Calculated properties

Crystal; Space group; System; Method; Remark; Result; expt.
V₂Pt(1 0 1) surface; I4/mmm, no. 139; 12.9-Å-thick slab; MEAM (force field); -; specific surface energy 2.56 J/m^2; -
Sr2Ag2ZrS5; C2/m; -; GGA-PBEsol; -; ΔEf -1.39 eV/atom; -
Na₂CS₃; C2/c, no. 15; -; HSE; -; "theoretical widest gap in the density of states around EF 2.207 eV; theoretical energy of the lowest unoccupied state relative to the highest occupied state 2.207 eV"; -
V₆SiC₃; P2₁/m, no. 11; -; OFR2; -; mean density of states in a window of roughly ±0.4 eV centred on EF 0.606 states/eV per atom; -
Sn₂HfF₈; -; 2D form; r²SCAN; -; CBM depth below vacuum 1.46 eV; -
Ta2IrAl3; P63/mmc; neutral Ir-on-Ta antisite, 36-atom cell, from the pure elements; rev-vdW-DF2; doubtful: it includes the strain energy of another functional's geometry; defect formation enthalpy ΔHf 0.18 eV; -
UCo₂Si₂; Fmmm, no. 69; neutral Co on the Si site, 30-atom supercell; GGA-PBEsol; -; "mean density of states in a window of roughly ±0.4 eV centred on EF 1.561 states/eV per atom; spin polarisation of the electronic states near the Fermi level 1.06 %; net spin magnetisation per cell 0.590 μ_B; largest atomic spin magnetic moment 1.321 μ_B"; -
La₂Cu₃Ga₄Ge; P4̄m2, no. 115; -; GGA-PBEsol; -; mean density of states in a window of roughly ±0.4 eV centred on EF 0.413 states/eV per atom; -
UReB3; P63/mmc; -; r²SCAN; -; "a 5.061 Å; lattice constant c 5.097 Å"; a = 5.083, c = 5.095 Å (diffraction)
Li2O; Fm-3m; -; GGA-PBEsol; -; ΔEf -1.87 eV/atom; formation enthalpy -594 kJ/mol (298 K)
Sc₃P₂(0 1 0) surface; Pnma, no. 62; 5.6-Å-thick slab; GGA-PBEsol; -; WF 3.50 eV; -
Ti₄Ni₂P₃(0 1 0) surface; Amm2, no. 38; 16.1-Å-thick slab; r²SCAN+rVV10; doubtful: the smearing may have much effect on the result; WF 3.74 eV; -